DFT results

Task: estimate the GGA-PBEsol result for Fe₁₃Sn₃ [Pm3̄m].
Answer: density 8.952 g/cm³, mean distance to the nearest neighbour 2.466 Å, lattice constant a 5.855 Å and mean distance from the Sn site to its 8 nearest neighbours 2.586 Å

Q: What does r²SCAN give for Hf2ZrSnO8 [R3m]?
A: The density is 8.852 g/cm³, the mean distance to the nearest neighbour is 2.188 Å, the lattice constant a is 3.563 Å, the lattice constant c is 35.56 Å and the mean distance from the Sn site to its 8 nearest neighbours is 2.197 Å.

Q: What does GGA-PBE give for Ni₂Pd [Immm] (spins alternating (110) planes)?
A: The density is 9.953 g/cm³ and the mean distance to the nearest neighbour is 2.549 Å.

As measured, Nb6C5 (C2/m) has a = 5.447, b = 9.435, c = 5.447 Å (diffraction, on the paper's own axes).
Task: estimate the GGA-PBEsol result for monoclinic Nb6C5 [C2/m].
Answer: density 7.836 g/cm³, mean distance to the nearest neighbour 2.132 Å, lattice constant a 5.442 Å, lattice constant b 9.405 Å, lattice constant c 5.429 Å and β of the conventional cell 109.6 °

Q: What does GGA-PBE give for AgAuSn₂ [P3m1]?
A: The density is 9.438 g/cm³, the mean distance to the nearest neighbour is 2.852 Å, the lattice constant a is 4.416 Å, the lattice constant c is 16.95 Å and the mean distance from the Ag site to its 8 nearest neighbours is 2.907 Å.

Q: What does GGA-PBEsol give for ordered In₀.₈Al₀.₂N [R3̄m]?
A: The density is 7.885 g/cm³, the mean distance to the nearest neighbour is 2.252 Å, the lattice constant a is 3.204 Å, the lattice constant c is 39.53 Å and the mean distance from the In site to its 6 nearest neighbours is 2.305 Å.

Q: What does GGA-PBE give for CCo₃Pb [Pm3̄m]?
A: The density is 11.08 g/cm³, the mean distance to the nearest neighbour is 2.112 Å, the lattice constant a is 3.901 Å and the mean distance from the Pb site to its 12 nearest neighbours is 2.758 Å.

Task: estimate the GGA-PBEsol result for ordered Zn₀.₅Mg₀.₅GaGe [P3m1].
Answer: density 5.584 g/cm³, mean distance to the nearest neighbour 2.679 Å, lattice constant a 4.397 Å, lattice constant c 6.648 Å and mean distance from the Zn site to its 14 nearest neighbours 3.075 Å

Q: What does GGA-PBEsol give for Li₂Se₂V [P4̄m2] (spins alternating (110) planes)?
A: The density is 3.659 g/cm³ and the mean distance to the nearest neighbour is 2.512 Å.

Q: What does GGA-PBE give for Al₄GaN₆Sc [Cm]?
A: The density is 3.710 g/cm³, the mean distance to the nearest neighbour is 1.919 Å, the lattice constant a is 16.75 Å, the lattice constant b is 3.204 Å, the lattice constant c is 5.116 Å and the β of the conventional cell is 90.22 °.

Task: estimate the GGA-PBE result for KNb₂O₆Sc [P4/mmm].
Answer: density 4.737 g/cm³, mean distance to the nearest neighbour 2.147 Å, lattice constant a 4.018 Å, lattice constant c 7.942 Å and mean distance from the Sc site to its 12 nearest neighbours 2.738 Å

Task: estimate the GGA-PBEsol result for ordered Cd₀.₅Zn₀.₅Te [R3̄m].
Answer: density 7.249 g/cm³, mean distance to the nearest neighbour 2.882 Å, lattice constant a 4.106 Å, lattice constant c 20.38 Å and mean distance from the Cd site to its 6 nearest neighbours 2.990 Å

Q: What does GGA-PBE give for BaEuHfO₆Ti [F4̄3m] (-2% biaxial strain in the (001) plane)?
A: The density is 7.758 g/cm³, the mean distance to the nearest neighbour is 2.144 Å, the shortest distance from O to its first shell of neighbours is 1.943 Å, the longest distance from O to its first shell of neighbours is 2.095 Å and the strain normal to the (001) plane is 1.274 %.

Q: What does GGA-PBEsol give for NbSi₆VW [Fmm2]?
A: The density is 6.787 g/cm³, the mean distance to the nearest neighbour is 2.587 Å, the lattice constant a is 4.525 Å, the lattice constant b is 7.922 Å, the lattice constant c is 13.55 Å and the mean distance from the V site to its 10 nearest neighbours is 2.610 Å.

Experimentally, O2Sn (tetragonal, P42/mnm) has a density of 6950 kg/m³ (293 K).
Task: estimate the LDA result for O₂Sn [P3₁21].
Answer: density 5.688 g/cm³, lattice constant a 5.013 Å and lattice constant c 6.065 Å

Task: estimate the GGA-PBEsol result for I₂Li₄PbSe₂ [P4/mmm].
Answer: density 4.430 g/cm³, mean distance to the nearest neighbour 2.659 Å, lattice constant a 4.637 Å, lattice constant c 11.28 Å and mean distance from the Pb site to its 6 nearest neighbours 3.167 Å

Experimentally, AuLi3 (Fm-3m) has a = 6.302 Å (Fe3Al type (D0_3)).
Task: estimate the GGA-PBE result for AuLi₃ [Fm3̄m].
Answer: density 5.727 g/cm³, mean distance to the nearest neighbour 2.737 Å, lattice constant a 6.321 Å and mean distance from the Li site to its 8 nearest neighbours 2.737 Å

Task: estimate the GGA-PBE result for TiBiRu2O6 [R3].
Answer: density 7.692 g/cm³, mean distance to the nearest neighbour 2.028 Å, lattice constant a 5.215 Å, lattice constant c 15.26 Å and mean distance from the Ru site to its 6 nearest neighbours 2.111 Å

Q: What does GGA-PBE give for Cr₂Ge₆Mo [C222]?
A: The density is 8.069 g/cm³, the mean distance to the nearest neighbour is 2.591 Å, the lattice constant a is 4.764 Å, the lattice constant b is 8.219 Å, the lattice constant c is 6.682 Å and the mean distance from the Ge site to its 10 nearest neighbours is 2.694 Å.

Task: estimate the GGA-PBE result for Tl3F2Br [P-6m2].
Answer: density 7.465 g/cm³, mean distance to the nearest neighbour 2.951 Å, lattice constant a 4.057 Å, lattice constant c 11.41 Å and mean distance from the F site to its 6 nearest neighbours 2.895 Å

Measurements on In2O3 (phase not stated) find a density of 7.179 g/cm³ (cubic).
Q: What does GGA-PBEsol give for In₂O₃ [C2/m]?
A: The density is 6.971 g/cm³, the mean distance to the nearest neighbour is 2.090 Å, the lattice constant a is 12.12 Å, the lattice constant b is 3.313 Å, the lattice constant c is 6.865 Å and the β of the conventional cell is 106.3 °.

When ZrO2 (α, monoclinic, P21/c) at ambient pressure is measured, the density is 5.68 g/cm³ (293 K).
Task: estimate the GGA-PBEsol result for monoclinic ZrO2 [P21/c] (at 7.5 GPa).
Answer: density 6.161 g/cm³, mean distance to the nearest neighbour 2.056 Å and shortest distance from Zr to another atom 2.027 Å

Q: What does GGA-PBE give for Ga₂NP [P3m1]?
A: The density is 4.744 g/cm³, the mean distance to the nearest neighbour is 2.090 Å, the lattice constant a is 3.555 Å, the lattice constant c is 5.899 Å and the mean distance from the P site to its 4 nearest neighbours is 2.302 Å.

Q: What does GGA-PBE give for ZrPtSi2 [Pmn21]?
A: The density is 8.925 g/cm³, the mean distance to the nearest neighbour is 2.595 Å, the lattice constant a is 4.092 Å, the lattice constant b is 5.822 Å, the lattice constant c is 5.349 Å and the mean distance from the Pt site to its 7 nearest neighbours is 2.590 Å.

Experimentally, NaH (Fm-3m) has a density of 1.363 g/cm³ (rock-salt) and a = 4.872 Å (rocksalt).
Q: What does GGA-PBEsol give for NaH [Fm-3m]?
A: The density is 1.449 g/cm³, the mean distance to the nearest neighbour is 2.396 Å, the lattice constant a is 4.792 Å and the mean distance from the Na site to its 6 nearest neighbours is 2.396 Å.

Experimentally, ZrC (Fm-3m) has a density of 6730 kg/m³, or 6.73 g/cm³.
Q: What does GGA-PBEsol give for ZrC [P63/mmc]?
A: The density is 5.718 g/cm³, the mean distance to the nearest neighbour is 2.223 Å, the lattice constant a is 3.850 Å, the lattice constant c is 4.671 Å and the mean distance from the Zr site to its 4 nearest neighbours is 2.251 Å.

Q: What does GGA-PBEsol give for MnNi2Si [Pm-3m] (remark: not the ground state)?
A: The density is 7.381 g/cm³, the mean distance to the nearest neighbour is 2.383 Å and the lattice constant a is 5.650 Å.

As measured, InSe (rhombohedral, R3m) has a density of 5.53 g/cm³.
Task: estimate the r²SCAN result for InSe [I4/mcm].
Answer: density 5.681 g/cm³, mean distance to the nearest neighbour 2.819 Å, lattice constant a 8.150 Å, lattice constant c 6.822 Å and mean distance from the In site to its first shell of neighbours 3.216 Å

Q: What does GGA-PBEsol give for BiLuSb [C2]?
A: The density is 10.35 g/cm³, the mean distance to the nearest neighbour is 3.038 Å, the lattice constant a is 6.188 Å, the lattice constant b is 6.073 Å, the lattice constant c is 17.26 Å and the β of the conventional cell is 90.01 °.

Task: estimate the rev-vdW-DF2 result for ordered Mo₂Se₀.₅S₀.₅ [P3m1].
Answer: density 8.484 g/cm³, mean distance to the nearest neighbour 2.540 Å, lattice constant a 3.085 Å, lattice constant c 23.50 Å and mean distance from the Mo site to its first shell of neighbours 2.634 Å

In experiments on BaO (Fm-3m), the density is 6.02 g/cm³ (halite type) and a = 5.52 Å (powder, X-ray diffraction).
Task: estimate the GGA-PBE result for rock-salt BaO [Fm-3m].
Answer: density 5.886 g/cm³, mean distance to the nearest neighbour 2.786 Å, lattice constant a 5.572 Å and mean distance from the Ba site to its 6 nearest neighbours 2.786 Å

Task: estimate the rev-vdW-DF2 result for ordered SnS₁.₅Se₀.₅ [P3m1].
Answer: density 5.018 g/cm³, mean distance to the nearest neighbour 2.686 Å, lattice constant a 3.692 Å, lattice constant c 11.57 Å and mean distance from the Sn site to its 6 nearest neighbours 2.698 Å